Computed values

CsMgScTe3 (No. 63) was studied in r²SCAN+rVV10, where its volume equals 34.9 A^3/atom. Sr4TmO(BO3)3 (Cm) was studied in r²SCAN+rVV10, where its volume equals 13.7 A^3/atom. MnTe2Y6 (No. 189) was studied in DFT (r2SCAN), where its volume equals 27.9 A^3/atom. Within DFT (r2SCAN), HoInPt (No. 189) is found to have a volume of 21.3 A^3/atom. Within r²SCAN+U+rVV10, CaCl4Mn (No. 13) is found to have a volume of 24.5 A^3/atom. SbTl (No. 12) was studied in r²SCAN+rVV10, where its volume equals 31.5 A^3/atom. In the lab, SbTl (Pm-3m) shows a volume of 28.76 Å³/atom (diffraction). Within r²SCAN+rVV10, tetragonal Si3W5 is found to have a volume of 14.2 A^3/atom. Ba4OP2 (No. 64) was studied in r²SCAN+rVV10, where its volume equals 31.4 A^3/atom. Within DFT (r2SCAN), tetragonal Cr2CuO4 (No. 141) is found to have a volume of 10.1 A^3/atom. In experiments on it, the volume is 10.13 Å³/atom (295 K, diffraction). Within r²SCAN+rVV10, AgF6P (No. 225) is found to have a volume of 16.5 A^3/atom. Within DFT (r2SCAN), Cs2Zn3Te4 (Ibam) is found to have a volume of 35.1 A^3/atom. Be3Ni5 (No. 123) was studied in DFT (r2SCAN), where its volume equals 9.1 A^3/atom. B2CaO6Sn (No. 148) was studied in r²SCAN+rVV10, where its volume equals 10.9 A^3/atom. Experiment gives B2CaO6Sn (R-3) a volume of 10.96 Å³/atom (diffraction). Within r²SCAN+rVV10, GaSc4Te3 (No. 13) is found to have a volume of 24.4 A^3/atom. Within DFT (r2SCAN), Pd2Si2Th (No. 139) is found to have a volume of 17.9 A^3/atom. Within DFT (r2SCAN), B2Os2Sr (No. 139) is found to have a volume of 17.1 A^3/atom. Within HSEsol, O3PbZr (No. 87) is found to have a volume of 16.9 A^3/atom. When O3PbZr (Pbam) is measured, the volume is 14.25 Å³/atom (300 K, diffraction). MgRhTi (No. 129) was studied in DFT (r2SCAN), where its volume equals 16.2 A^3/atom. Mg2Pd8Sb (No. 12) was studied in DFT (r2SCAN), where its volume equals 15.7 A^3/atom. Ag2O6TeZr (No. 148) was studied in hybrid DFT (HSE06), where its volume equals 12.3 A^3/atom. Within DFT-PBEsol, C3Hf4N (No. 166) is found to have a volume of 12.1 A^3/atom. Within r²SCAN+rVV10, As2AuLaZn (No. 156) is found to have a volume of 22.4 A^3/atom. Within DFT (r2SCAN), AlFe2Y (No. 166) is found to have a volume of 16.5 A^3/atom. Within DFT (r2SCAN), Ba3Fe2O6 (No. 139) is found to have a volume of 15.5 A^3/atom.